DD-r²SCANH gives a neutral Si interstitial in In2SiO5 (P-1) (32-atom cell) a calculated widest gap near the Fermi level of 2.959 eV and a calculated gap between filled and empty levels of 2.959 eV.

MS-PBEl gives neutral manganese on the aluminum site (11-fold site) in intermetallic MnPt2Al4 (R-3m, #166) (28-atom host supercell) a density of states within about 0.4 eV of the Fermi level of 0.394 states/eV per atom, a spin polarisation near the Fermi level of -16.35 %, a net spin moment of the cell of 18.11 μB and a largest spin moment on one atom of 3.969 μB.

DFT-PBEsol gives the (11-20) surface of HgZn2S2Se (R3m) (7.9 Å film) an electron affinity of 4.22 eV.

DFT-PBEsol predicts that the (110) surface of LiGaO2 (I-42d) (9.5 Å film) has a surface energy of 1.32 J/m2.

SevenNet-0 (machine-learned potential) predicts that Mg4CuGa (C2/c) has a volume of 19.9 Å³/atom.

DFT-r2SCAN gives the (110) surface of ZrNiBi (F-43m) (6.6 Å film) a density of states within about 0.2 eV of the Fermi level of 0.672 states/eV per atom.

DFT-r2SCAN predicts that the (100) surface of Zr2VSi2 (P4/mbm) (13.3 Å film) has a mean distance to the nearest neighbour of 2.570 Å, a distance between the film's outermost nuclei of 12.17 Å and a shortest distance between two atoms of 2.404 Å.

HISS gives tin substituting for bismuth in BiTaO4 (bismuth tantalum oxide) (Pnc2, #30) (1 out of 4) a calculated widest gap near the Fermi level of 1.869 eV, a calculated gap between filled and empty levels of 1.470 eV, a net spin moment of the cell of 1 μB and a largest spin moment on one atom of 0.234 μB. Measurements on undoped BiTaO4 (P-1) find a band gap of 3.06 eV (powder, UV-vis diffuse reflectance).

DFT-r2SCAN gives BeSiAs2 (Pmn21, #31) a formation energy of -0.23 eV/atom.

r²SCAN+SOC gives Zr substituting for V (site 1 of 3) in NbVNi (Amm2) (1 in 12) a density of states within about 0.4 eV of the Fermi level of 1.092 states/eV per atom.

DFT-PBEsol predicts that intermetallic GaPtAg6 (P4/mmm, #123) has a density of states within about 0.4 eV of the Fermi level of 0.301 states/eV per atom and an energy of mixing from PtAg3 and GaAg3 in the Pm-3m structure of -15.82 meV/atom.

r²SCAN+D3(BJ) gives Ge substituting for Bi (site 2 of 5) in Bi5SbS4Te5 (Cm) (10% Ge) a calculated widest gap near the Fermi level of 0.514 eV and a calculated gap between filled and empty levels of 0.000 eV.